DFT results

* SnAu2MgBa (I-4m2, tetragonal): optB86b-vdW computed band gap 0.0 eV
* AlAgS2 (C2/c, monoclinic): r2SCAN computed band gap 2.1 eV; vs experimental value: AlAgS2 (I-42d): band gap = 3.19 eV (single crystal, 300 K, thermoreflectance)
* CdN6 (C2, monoclinic): HISS+SOC computed band gap 4.8 eV
* InZr3C (Pm-3m, cubic): HSE03 computed band gap 0.0 eV